the HgNa2O2 (100) surface [I4/mmm] (3.5 Å thick film) was studied in HSE06@PBE, where its theoretical band gap equals 3.2 eV.
Within DFT (PBE), the Zr3C2 (0001) surface [R-3c] (5.4 Å thick film) is found to have a theoretical band gap of 0.0 eV.
In the lab, bulk SiO2 (quartz, P3121) shows a band gap of 9.0 eV (approximate). Within PBEsol+D3(BJ), the alpha-quartz silicon dioxide (0001) surface (9.2 Å thick film) is found to have a theoretical band gap of 3.6 eV.
C7Si [P3m1] was studied in DFT (PBEsol), where its theoretical band gap equals 0.9 eV.
Within hybrid DFT (HSE06), the VGaC2 (11-20) surface [P63mc] (6.6 Å thick film) is found to have a theoretical band gap of 1.3 eV.
Within HSE03, Ag2PdO2 [Immm] is found to have a theoretical band gap of 0.9 eV.
Sn2ZrGeSi2N8 [Pm] was studied in HSE06@PBE, where its theoretical band gap equals 2.5 eV.
MgNa2S2 [P-4m2] was studied in DFT-LDA, where its theoretical band gap equals 2.6 eV.
In experiments on WS2 (2H monolayer, P63/mmc), the optical gap is 1.95 eV (monolayer, film, 280 K, photoluminescence). A sheet of 2H-WS2 [P63/mmc] (2 layers) was studied in r²SCAN+rVV10, where its theoretical band gap equals 1.6 eV.
Within r²SCAN+D3(BJ), a sheet of Zr2SSe3 [Cm] (1 layer) is found to have a theoretical band gap of 0.9 eV.
When bulk Ta2O5 (phase not stated) is measured, the band gap is 4.2 eV (300 K). Within HSE06@PBE, the (010) surface of Ta2O5 [Pmmn] (13.0 Å film) is found to have a theoretical band gap of 2.8 eV.
Within DFT (r2SCAN), the copper indium oxide (11-20) surface [P3m1] (3.5 Å thick film) is found to have a theoretical band gap of 1.0 eV.
Measurements on Ga2O3 (R-3c) find a band gap of 5.1 eV (α, corundum). Within HSE06@PBE, corundum-type gallia is found to have a theoretical band gap of 4.4 eV.
potassium trifluorozincate fluoroperovskite was studied in SCAN, where its theoretical band gap equals 4.5 eV.
Measurements on GaS (beta-GaS, hexagonal layered, P63/mmc) find a band gap of 2.44 eV (few layers, 10.3 nm, spectroscopic imaging ellipsometry). A 2D sheet of gallium(II) sulfide [P-6m2] (layer count 1) was studied in HSE06@PBE, where its theoretical band gap equals 3.3 eV.
Within PBE+D3(BJ), ZnInAlO4 [Imma] is found to have a theoretical band gap of 2.2 eV.
Measurements on bulk KCl (NaCl structure, Fm-3m) find a band gap of 8.5 eV (approximate value). the rocksalt potassium chloride (001) surface [Fm-3m] (6.2 Å thick film) was studied in DFT (r2SCAN), where its theoretical band gap equals 5.8 eV.
the Sr2PbO4-type cadmium orthostannate (010) surface (14.9 Å thick film) was studied in HSE06@PBE, where its theoretical band gap equals 1.9 eV.
the AlGaN2 (11-20) surface [P3m1] (4.8 Å thick film) was studied in HSE06@PBE, where its theoretical band gap equals 2.7 eV.
Within hybrid DFT (HSE06), a 2D sheet of BiSbSeTe2 [R3m] (layer count 1) is found to have a theoretical band gap of 1.2 eV.
Experimentally, Al0.5In0.5P (alloy, F-43m) has a smallest direct gap of 2.69 eV (film, 5 K). Within PBE0@PBE, the CuPt-type AlInP2 (11-20) surface (4.0 Å thick film) is found to have a theoretical band gap of 3.4 eV.
Within DFT (PBEsol), TiHfSi4 [P2/c] is found to have a theoretical band gap of 0.0 eV.
A 2D sheet of PbSiCSn [Pmm2] (N = 2 layers) was studied in vdW-DF-cx, where its theoretical band gap equals 0.0 eV.
In experiments on HfTiO4 (orthorhombic, Pbcn), the optical gap is 3.42 eV (film, annealed, indirect allowed transition, XPS Hf:Ti 0.38:0.62, optical absorption). Within DFT (PBEsol), the hafnium titanate (001) surface [C2/m] (14.5 Å thick film) is found to have a theoretical band gap of 3.0 eV.